We ran SevenNet-0 (machine-learned potential) on Al4BP5 (space group #160) (remark: without LO-TO splitting) and found that its ω_max(Γ) is 600 1/cm. We ran mBEEF on ZnPtSb (space group #216) and found that its density of states N(E) averaged over approximately E_F ± 0.2 eV is 0.329 states/eV per atom and its ⟨v_F⟩ is 9.638 10⁵ m/s. We ran HSE06+D3(BJ) on ZrSe (space group #129) and found that its V/N is 18.9 Å³ per atom. When Ta5Nb3AlGaGe2 (space group #1) is calculated with vdW-DF2, the E_f is -0.14 eV atom⁻¹. We ran PET-OMat-S (machine-learned potential) on Mn2PtGe (space group P4/mmm) and found that its lowest q = 0 optical phonon frequency ν_opt (minus sign if imaginary) is 121.4 1/cm. We ran PBEsol+SOC on SrCaIr4Ge4 (space group #65) (+1.5% (001) biaxial strain) and found that its density of states N(E) averaged over approximately E_F ± 0.2 eV is 0.281 states/eV per atom. We ran r2SCAN meta-GGA on GaY2Ag (space group #225) (cell parameters taken from MgY2Ag) and found that its density of states N(E) averaged over approximately E_F ± 0.2 eV is 0.606 states/eV per atom and its ⟨v_F⟩ is 3.430 10⁵ m/s. We ran WC on MoCu3 (space group P4/mmm) and found that its density of states N(E) averaged over approximately E_F ± 0.2 eV is 0.498 states/eV per atom and its ⟨v_F⟩ is 5.366 10⁵ m/s. When Sn4Se3S5 (space group #8) is calculated with rVV10, the calculated lowest direct band-gap energy E_dir is 0.796 eV. As measured, SnS1.25Se0.75 (alloy, P-3m1) has an optical gap of 1.71 eV (300 K, piezoreflectance). When Ba3W2N6 (space group #139) is calculated with GGA-PBEsol (remark: without LO-TO splitting), the ω_max(Γ) is 852 1/cm. We ran PET-OMat-S (machine-learned potential) on ZrTaNb (space group P3m1) (remark: without LO-TO splitting) and found that its ω_max(Γ) is 149 1/cm. We ran DFT-LDA on RbMgBiBr6 (space group P312) (remark: doubtful: it relaxed to a cell whose proportions differ from the given one's by over 8%) and found that its V/N is 33.8 Å³ per atom. When HfZrO4 (space group #59) (+0.75% [010]/[100] shear strain) is calculated with GGA-PBEsol, the lowest q = 0 optical phonon frequency ν_opt (minus sign if imaginary) is 37.74 1/cm, the Tr(κ_L)/3 at 300 K is 3.403 W/m·K and the orientation-averaged phonon thermal conductivity at 300 K for isotopically pure material is 3.407 W/m·K. When Na2HgSnSeS3 (space group #1) is calculated with SevenNet-0 (machine-learned potential), the V/N is 28.9 Å³ per atom. When Ba2AgCu (space group #123) is calculated with MS1, the V/N is 32.3 Å³ per atom. When Ga4Al2P5Sb (space group #156) (cell parameters taken from Ga4Al2As5Sb) is calculated with GGA-PBEsol (remark: without LO-TO splitting), the ω_max(Γ) is 391 1/cm.